First-principles data

## trigonal MgS (P3m1)
PBEsol+D3(BJ) results
cell volume per atom: 22.4 Å³ per atom
experiment: MgS (Fm-3m): volume = 17.61 Å³/atom (diffraction)

## Li4Mg2PbSn (R-3m), +3% uniaxial strain along [0001], other dimensions held
DFT (PBE) results
mean density of states in a window of roughly ±0.2 eV centred on E_F: 0.241 states/eV per atom
strain energy: 4.165 meV/atom
stress along the uniaxial loading direction (positive for tension): 2.339 GPa

## rhombohedral ordered IrGe0.125Si0.875 (R3)
MACE-MPA-0 (machine-learned potential) results
cell volume per atom: 13.4 Å³ per atom

## tetragonal SrCaPbTiO6 (I-4), -2.25% equibiaxial strain in (001), other strain components zero
MACE-MPA-0 (machine-learned potential) results
strain energy: 13.21 meV/atom
mean in-plane stress (negative in compression): -7.452 GPa

## CuAu-ordered InGaSb2 (P-4m2), -0.5% biaxial strain in the (001) plane
PBE+D3(BJ) results
cell volume per atom: 31.7 Å³ per atom

## BrF3 (Cmc21)
r2SCAN meta-GGA results
reciprocal of the direction-averaged inverse hole effective mass: 1.798 m_0

## cubic Sn2ScTaO6 (Fm-3m)
DFT (PBEsol) results
reciprocal of the direction-averaged inverse hole effective mass: 0.372 m_0

## HfSSe, freestanding sheet, in-plane ε_xx = ε_yy = -1%
r2SCAN meta-GGA results
electron affinity (EA): 4.96 eV